Computed values

Within r²SCAN, Ca3Zn2Ga (space group P-3m1) is found to have a cell parameter a of 5.161 Å, a c of 12.68 Å, a ρ of 3.640 g/cm3, an average nearest-neighbour interatomic distance of 3.147 Å, a shortest center-to-vertex distance in the Ca coordination polyhedron of 3.129 Å and a longest Ca bond length in the first coordination shell of 3.205 Å.
Within PBEsol+DMFT, RuNi6Cu (space group P4/mmm) is found to have a calculated E_g of 0.00 eV.
Within r²SCAN, Y4AsP2Se (space group P2/m) is found to have a cell parameter a of 7.013 Å, a unit-cell parameter b of 4.048 Å, a c of 7.038 Å, a ρ of 5.033 g/cm3, an average nearest-neighbour interatomic distance of 2.834 Å and a conventional unit-cell parameter β of 109.3 deg.
Within r²SCAN, MgC2 (space group P42/mnm) ((100) in-plane biaxial strain of +1.5%) is found to have a calculated E_g of 2.97 eV.
Ca6SO2I6 (space group P-31m) was studied in rVV10, where its calculated E_g equals 2.11 eV.
C10H10FeN4O10 (space group P-1) was studied in rVV10, where its magnetization M equals 0.11 μB/atom.
Within LDA (VWN), Ta2Mn3Al (space group P4/mmm) ((110) in-plane biaxial strain of -3.6%) is found to have a DOS within ~0.2 eV of E_F of 0.949 states/eV per atom, a spin polarization P close to the Fermi level of -53.02 % and a maximum atom-resolved spin moment of 0.678 μB.
Within r²SCAN, SrZn4Ge3 (space group P4/mmm) is found to have a ΔE_f of -0.24 eV per atom.
Within GGA-PBEsol, CuAu5 (space group P2/m) is found to have a ΔE_f of -0.01 eV per atom.
Within r²SCAN+D3(BJ), MoSe2 (space group P-6m2) (at 4 GPa) is found to have an electron effective mass of 0.52 m_0. In experiments on MoSe2 (P63/mmc), the electron mass is 0.8 m_e (monolayer).
Ag4Zn2SiGeSe4Te4 (space group C2) was studied in GGA-PBEsol, where its V/N equals 26.5 Å³ per atom.
Within GGA-PBEsol, HfZr3P4 (space group P-6m2) is found to have a DOS within ~0.4 eV of E_F of 0.290 states/eV per atom and a total energy with respect to the P3m1-ordered phase of 0.011 meV atom⁻¹.
Within GGA-PBEsol, Cs4Sn2Cl4IBr3 (space group Amm2) (remark: without LO-TO splitting) is found to have a highest optical phonon frequency at Γ of 240 cm^-1.
Within HSE06+D3, C5H3I2N (space group Fmm2) (at 2 GPa) is found to have a cell parameter a of 6.439 Å, a unit-cell parameter b of 16.57 Å, a c of 6.011 Å, a ρ of 3.428 g/cm3, an average nearest-neighbour interatomic distance of 1.329 Å and a shortest center-to-vertex distance in the I coordination polyhedron of 2.090 Å. As measured, C5H3I2N (Fmm2) has a = 6.804, b = 17.011, c = 6.196 Å (148 K, diffraction, on the paper's own axes).
Within r²SCAN, beta-MnO2 (space group P42/mnm) ((001) in-plane biaxial strain of +0.75%) is found to have a maximum atom-resolved spin moment of 2.401 μB, an E_strain of 1.485 meV atom⁻¹ and a mean biaxial stress (tension positive) of 3.432 GPa. When unstrained MnO2 (P42/mnm) is measured, the ordered moment is 2.34 μB (for Mn).
Ti5Pt (space group C2/m) was studied in GGA-PBEsol, where its bulk elastic modulus equals 142 GPa.
Cd3Pb2Se5 (space group Imm2) was studied in GGA-PBEsol, where its electron effective mass equals 0.54 m_0.
CrIr3 (space group Pm-3m) (+1.5% [111] uniaxial strain) was studied in TPSS, where its V/N equals 13.9 Å³ per atom.
Within GGA-PBEsol, NaSnAs (space group P63mc) (remark: doubtful: the gap is so narrow that the bands may be inverted) is found to have an electron effective mass of 0.24 m_0.
Within r²SCAN-L, BaYCuNiO5 (space group P4mm) is found to have a DOS within ~0.2 eV of E_F of 0.432 states/eV per atom.
chalcopyrite AgInS2 (space group I-42d) ((001) in-plane biaxial strain of +1.5%) was studied in PBE0-1/3, where its calculated E_g (direct) equals 2.777 eV. Experimentally, unstrained AgInS2 (chalcopyrite, I-42d) has a band gap of 1.91 eV (300 K, direct, photoconductivity).
Within GGA-PBEsol, Cu2MnSn (space group Fm-3m) (spins parallel) is found to have a V/N of 14.4 Å³ per atom. In the lab, Cu2MnSn (Fm-3m) shows a volume of 14.72 Å³/atom (diffraction).
CuCNO (space group P63mc) was studied in TPSSh, where its calculated E_g equals 2.52 eV.
Within rVV10, SrSb4O6Br2 (space group I4/mmm) (-0.75% biaxial strain in the (001) plane) is found to have a calculated E_g of 0.00 eV.